Computed values

According to DFT (LDA), WSSe in P-3m1 has a hole effective mass (harmonic mean over directions) of 0.760 m_0.
At the PET-OMat-S+D3(BJ) (machine-learned potential) level, ZrSiTe in P4/nmm, no. 129 (under biaxial strain of +1% in the (100) plane) shows a lowest zone-centre optic mode frequency (negative when imaginary) of 97.10 cm^-1.
At the DFT-PBEsol level, InScYN3 in Imm2, no. 44 shows a cell volume per atom of 13 Å³ per atom.
At the DFT-PBE level, AlGa2As3 in Imm2 shows a theoretical Eg^dir of 0.686 eV.
At the DFT-PBEsol level, NdLaNa2O4 in I-4m2, no. 119 (uniaxial [110] strain of +2%) shows a unit-cell parameter a of 4.770 Å, a lattice constant c of 10.93 Å, a density of 5.249 g cm⁻³, a mean nearest-neighbor separation of 2.384 Å, a min. O–1NN distance of 2.342 Å and a distance from O to its farthest first-shell neighbor of 2.423 Å.
At the DFT-PBEsol level, ZnCu6Ge in P-6m2, no. 187 (uniaxial [0001] strain of +2%) shows a unit-cell parameter a of 5.122 Å, a lattice constant c of 4.265 Å, a density of 8.896 g cm⁻³, a mean nearest-neighbor separation of 2.546 Å, a min. Ge–1NN distance of 2.561 Å and a distance from Ge to its farthest first-shell neighbor of 2.605 Å.
According to DFT-PBE, cubic perovskite SrCsF3 (remark: doubtful: it includes the strain energy of another functional's geometry) has a ΔEf of -3.4 eV/atom.
At the DFT-PBEsol level, Ga6HfNb in C2/m, no. 12 shows a theoretical energy band gap of 0.0 eV.
According to PET-MAD-S 1.6 (machine-learned potential), SiGe in Cm has a cell volume per atom of 21 Å³ per atom.
As measured, NbN (P-6m2) has a = 2.95 Å (WC type, Nb-rich limit of homogeneity range). As measured, NbN (δ, cubic, B1 (rock-salt), Fm-3m) has a density of 8.47 g/cm³ (calculated from X-ray lattice constants). At the DFT-PBE level, WC-type NbN shows a unit-cell parameter a of 2.960 Å, a lattice constant c of 2.881 Å, a density of 8.123 g cm⁻³, a mean nearest-neighbor separation of 2.235 Å, a min. Nb–1NN distance of 2.235 Å and a distance from Nb to its farthest first-shell neighbor of 2.235 Å.
Measurements on NiGa (Pm-3m) find a volume of 12.02 Å³/atom (diffraction). At the SevenNet-l3i5 (machine-learned potential) level, B2 NiGa in Pm-3m shows a cell volume per atom of 12 Å³ per atom.
When unstrained MgSiO3 (Pbca) is measured, the electronic permittivity is 2.66 (along c, 60 K, polarised infrared reflectance). When unstrained MgSiO3 (enstatite, Pbca) is measured, the size of the birefringence is 0.009 (single crystal, at 589 nm, natural gem mineral). When unstrained MgSiO3 (phase not stated) is measured, the refractive index is 1.65 (at 589 nm). At the DFT-PBE level, LiNbO3-type MgSiO3 (uniaxial [0001] strain of +3%) shows a lowest zone-centre optic mode frequency (negative when imaginary) of 273.4 cm^-1, a mean electronic dielectric constant ε∞ of 3.402, a directionally averaged long-wavelength refractive index of 1.845 and a ne − no of 0.032.
According to DFT-PBEsol, β-AlAgO2 (under biaxial strain of -2.4% in the (010) plane) has a distance from Ag to its farthest first-shell neighbor of 2.454 Å and a strain component in the direction normal to (010) of 2.814 %.
Experiment gives CuBr (F-43m) a bulk modulus of 39 GPa (zincblende). According to PET-OMat-S (machine-learned potential), gamma-CuBr in F-43m has a bulk modulus K of 45 GPa.
At the MACE-MPA-0 (machine-learned potential) level, Pt3Pd in R-3m, no. 166 shows a lowest zone-centre optic mode frequency (negative when imaginary) of 50.41 cm^-1.
At the DFT-PBE level, HfZrN2 in P-6m2 (-3.6% biaxial strain in the (0001) plane) shows a lowest zone-centre optic mode frequency (negative when imaginary) of 160.7 cm^-1.